Calculated properties

Within r2SCAN meta-GGA, Pt4As8H in P1 (no spin) is found to have a volume of 17.4 Å³/atom.
Within r2SCAN+U, KFeSi3O8 in P-1 is found to have a volume of 14.6 Å³/atom.
Within DFT (PBEsol), CuNb4S8 in F-43m is found to have a volume of 18.3 Å³/atom.
Within r2SCAN meta-GGA, La2LuZr4S10 in Cm is found to have a volume of 21.5 Å³/atom.
Within r2SCAN+rVV10, Ti5Ru8Sn3 in Pm-3m is found to have a volume of 15.0 Å³/atom.
BaSrSF2 in I4mm was studied in r2SCAN meta-GGA, where its volume equals 21.3 Å³/atom.
Within r2SCAN meta-GGA, Mg2SnGe5Se12 in P312 is found to have a volume of 25.6 Å³/atom.
CsSc3Te4 in P-3m1 was studied in r2SCAN meta-GGA, where its volume equals 31.1 Å³/atom.
Within r2SCAN meta-GGA, TlY2Sc6Se3S9 in P-3m1 is found to have a volume of 26.2 Å³/atom.
Zr5CN4 in Cmcm was studied in r2SCAN meta-GGA, where its volume equals 12.3 Å³/atom.
rock-salt ErSb in Fm-3m was studied in r2SCAN+rVV10, where its volume equals 28.5 Å³/atom. When it is measured, the volume is 28.46 Å³/atom (diffraction).
Ba2Pa2Hf2SbN6 in I4/mmm was studied in r2SCAN+rVV10, where its volume equals 18.2 Å³/atom.